Calculated properties

DFT (r2SCAN) gives monoclinic Ti6P2O (space group C2/m) a mean nearest-neighbour (NN) distance of phosphorus for a coordination number of 8 of 2.519 Å. DFT (LDA) gives Al incorporated on the Ni sublattice (Al_Ni) in tetragonal MgNiSi (space group P4/nmm) (1 of 8 replaced) (remark: doubtful: it includes the strain energy of another functional's geometry) a substitution energy of 0.95 eV. HISS predicts that the (100) surface of tetragonal Cu2CdSiS4 (space group I-42m) (13.5 Å thick) (remark: doubtful: it includes the strain energy of another functional's geometry) has a surface energy γ of 0.91 J/m^2. DFT-PBEsol gives a neutral O vacancy (site 3 of 3) in K2SrTa2O7 (space group I4/mmm) (24-atom cell, from the pure elements) a defect formation energy of 6.35 eV. DFT (r2SCAN) gives Os incorporated on the Fe sublattice (Os_Fe) in tetragonal FePd5Sb (space group P4/mmm) (1 of 4 replaced) (remark: doubtful) a net spin magnetization integrated over the cell of 1.196 μB. DFT-PBEsol gives tetragonal Ti4CoZn3 (space group P4/mmm) (remark: without LO-TO splitting) a top zone-centre optical mode of 297 cm^-1. PBE0 predicts that monoclinic Na2GeSe3 (space group P21/c) has a calculated maximum gap around the Fermi energy of 3.362 eV and a calculated energy gap between occupied and unoccupied states of 3.362 eV. Experimentally, it has a band gap of 2.6 eV (absorption edge in optical transmission). mBEEF gives a neutral S vacancy (site 2 of 4) in Mg3Zn3S4Se2 (space group Cm) (36-atom cell, from the pure elements) (remark: doubtful: it includes the strain energy of another functional's geometry) a defect formation energy of 4.57 eV. DFT (r2SCAN) gives monoclinic MgCd2Hg2O5 (space group C2/m) an atomic volume of 13.1 Å³/atom. GAM gives the (110) surface of Fr2NaAsBr6 (space group Fm-3m) (11.7 Å film) (remark: doubtful: it includes the strain energy of another functional's geometry) a surface energy γ of 0.13 J/m^2. DFT-PBEsol gives the (001) surface of orthorhombic Hf2N (space group Pnnm) (6.4 Å thick) a workfunction of 3.43 eV. r2SCAN+rVV10 gives a neutral Sn monovacancy (V_Sn) in cubic K2NbSnO6 (space group Fm-3m) (40-atom cell, μi = μi(pure element)) a defect formation energy of 9.62 eV. SOGGA predicts that the (110) surface of tetragonal Pd4Ni5 (space group I4/mmm) (11.0 Å thick) has a net magnetization of 0.57 Bohr magnetons per atom. r2SCAN+D3(BJ) gives the (010) surface of orthorhombic Zr2ZnSi (space group Amm2) (9.5 Å thick) a density of states within about 0.2 eV of the Fermi energy of 0.740 states/eV per atom. r2SCAN+rVV10 predicts that orthorhombic TiRu3Al2 (space group Cmmm) has a density of states within about 0.2 eV of the Fermi energy of 0.643 states/eV per atom. MS-B86bl predicts that a (11-20) film of Ni2Ga2Al (about 8 Å thick (on the ordered crystal's own axes), with Sn for the outermost Al) has a density of states within about 0.2 eV of the Fermi energy of 0.410 states/eV per atom. hybrid DFT (HSE06) gives Pb substituting for Sn in Sr4SnO6 (space group R-3c) (1 in 4) a length of lattice vector a of 9.930 Å, a c-axis lattice parameter of 12.04 Å, an avg. dopant–NN distance (6 neighbors) of 2.183 Å and a relative change in volume per atom of 0.918 %. DFT (r2SCAN) gives monoclinic Pb4Cd3S5Te2 (space group Cm) a length of lattice vector a of 18.35 Å, a b of 4.199 Å, a c-axis lattice parameter of 10.24 Å and a lattice angle β of the conventional cell of 111.9 degrees. DFT (r2SCAN) gives the (110) surface of tetragonal SrAuAs (space group I41md) (7.7 Å thick) a mean nearest-neighbor separation of 2.733 Å, a separation of the film's two opposite outermost atomic planes of 6.906 Å and a shortest interatomic distance of 2.462 Å. TASK gives tetragonal MoFe4 (space group I4/mmm) (remark: doubtful) a net magnetization of 2.01 Bohr magnetons per atom. rev-vdW-DF2 predicts that the (110) surface of B2 CaHg (7.9 Å thick) has a density of states within about 0.2 eV of the Fermi energy of 0.760 states/eV per atom. hybrid DFT (HSE06) predicts that Hf incorporated on the Sr sublattice (Hf_Sr) (next to 4 In and 3 Sn) in monoclinic Sr2InSn (space group P21/m) (1 of 16 replaced) has a substitution energy of 1.95 eV. DFT (LDA) predicts that the (10-10) surface of CsK2At3 (space group P-3m1) (13.5 Å film) has a calculated direct gap Eg,dir of 1.987 eV. DFT (r2SCAN) predicts that Cu incorporated on the Mg sublattice (Cu_Mg) in tetragonal MgV2O4 (space group I41/amd) (1 of 4 replaced) (remark: not the ground state) has a length of lattice vector a of 5.917 Å, a c-axis lattice parameter of 8.388 Å, an avg. dopant–NN distance (4 neighbors) of 1.987 Å and a relative change in volume per atom of -0.577 %.